Calculated properties

With DFT (r2SCAN), we obtain for LiRhSc2 (Fm-3m, No. 225) (remark: without LO-TO splitting) an ω_max(Γ) of 400 cm-1.
Calculations on FeCoNi2 (I-4m2, No. 119) with AM05 (remark: doubtful: it includes the strain energy of another functional's geometry) yield a ΔHf of 0.00 eV atom⁻¹.
Calculations on Au5As (R32, No. 155) with DFT-PBE (remark: doubtful: it includes the strain energy of another functional's geometry) yield a ΔHf of 0.11 eV atom⁻¹.
With DFT-PBEsol, we obtain for Y3Sc2InAs6 (P3m1, No. 156) a cell volume per atom of 22.3 Å³/atom.
Calculations on Ta4BC (P4/nbm, No. 125) with PET-OMAD-S (machine-learned potential) yield an aggregate shear-wave velocity VS of 3.034 km s⁻¹ and a Debye temperature ΘD from the average sound velocity of 427.0 K.
With DFT-PBEsol, we obtain for Cu3TaSe2S2 (Cmm2, No. 35) (+2% (001) biaxial strain) a cell volume per atom of 21.7 Å³/atom.
Calculations on a two-dimensional (2D) nanosheet of PbHgSe2 (isotropic in-plane strain of -1.5%) with DFT (LDA) yield an electron band mass of 0.09 m₀.
Calculations on MnRh2Sn (Fm-3m, No. 225) (using the MnRh2Ge cell parameters) with RPBE yield a density of electronic states g(E) within roughly 0.2 eV on either side of the Fermi level of 0.476 states/eV per atom, a mean carrier speed at the Fermi energy of 4.289 10⁵ m/s, a degree of spin polarisation around EF of -2.01 % and a largest atomic spin magnetic moment of 3.647 Bohr magnetons.
Calculations on PdNi6 (R-3, No. 148) (under +2.25% shear between [1-100] and [0001]) with DFT-PBE yield a density of electronic states g(E) within roughly 0.2 eV on either side of the Fermi level of 1.711 states/eV per atom, a degree of spin polarisation around EF of -80.00 %, a largest atomic spin magnetic moment of 0.688 Bohr magnetons, an E_strain of 1.295 meV per atom and a shear stress σs of 1.573 GPa.
With SCAN, we obtain for Ag2PbAsI (P3m1, No. 156) a cell volume per atom of 27.6 Å³/atom.
With PET-OMat-S (machine-learned potential), we obtain for NiSi (Pmmn) (+2.4% uniaxial strain along [010]) a cell volume per atom of 11.6 Å³/atom. Experimentally, unstrained NiSi (Pnma) has a volume of 12.09 Å³/atom (diffraction).
With SevenNet-0 (machine-learned potential), we obtain for ordered CdS0.8Se0.2 (I4/mmm, No. 139) a ΔHf of -0.50 eV atom⁻¹.
With DFT-PBEsol, we obtain for GeSnO4 (Cmmm) a d_max from Sn to its first coordination shell of 2.080 angstrom.
Calculations on a sheet of Ge2SiP3 with DFT-PBE yield an electron affinity (EA) of 3.98 eV.
Calculations on B4N3As (P-6m2, No. 187) with DFT (LDA) yield a cell volume per atom of 11.0 Å³/atom.
With DFT-PBE, we obtain for PdCuSn2 (P3m1, No. 156) a density of electronic states g(E) within roughly 0.4 eV on either side of the Fermi level of 0.390 states/eV per atom.
With DFT-PBEsol, we obtain for ordered Cd0.5Zn0.5Se (P3m1, No. 156) a unit cell dimension a of 4.128 angstrom, a c-axis length of 6.838 angstrom, a crystal density of 5.523 g/cm3 and an average distance from each atom to its closest neighbor of 2.493 angstrom.
Calculations on PtPd3Ge4 (Pm, No. 6) with MACE-MPA-0 (machine-learned potential) yield a cell volume per atom of 16.6 Å³/atom.
Calculations on LaCuOS (lanthanum copper oxysulfide) (P4/nmm, No. 129) with hybrid DFT (HSE06) yield a calculated minimum direct energy gap of 2.897 eV. Experiment gives it an optical gap of 3.1 eV (reflectivity).
Calculations on MnCo4Ni3 (P-4m2, No. 115) with SCAN yield a total magnetic moment per atom of 1.59 μB per atom.
With PET-MAD-S 1.6 (machine-learned potential), we obtain for WS2 (tungsten(IV) sulfide) (Pa-3, No. 205) (remark: doubtful: it includes the strain energy of another functional's geometry) a ΔHf of -0.35 eV atom⁻¹. As measured, WS2 (P63/mmc) has a formation enthalpy of -259.41 kJ/mol (298 K).
Calculations on ordered Y3Sc0.5In0.5N4 (C2/m, No. 12) with DFT-PBEsol yield a cell volume per atom of 13.7 Å³/atom.
Calculations on AuGaO2 (P4mm, No. 99) with DFT (r2SCAN) yield a mean carrier speed at the Fermi energy of 2.196 10⁵ m/s.
With GW (G0W0@LDA), we obtain for HfSSe (P2/m) (+2.25% biaxial strain in the (100) plane) a calculated minimum direct energy gap of 1.351 eV.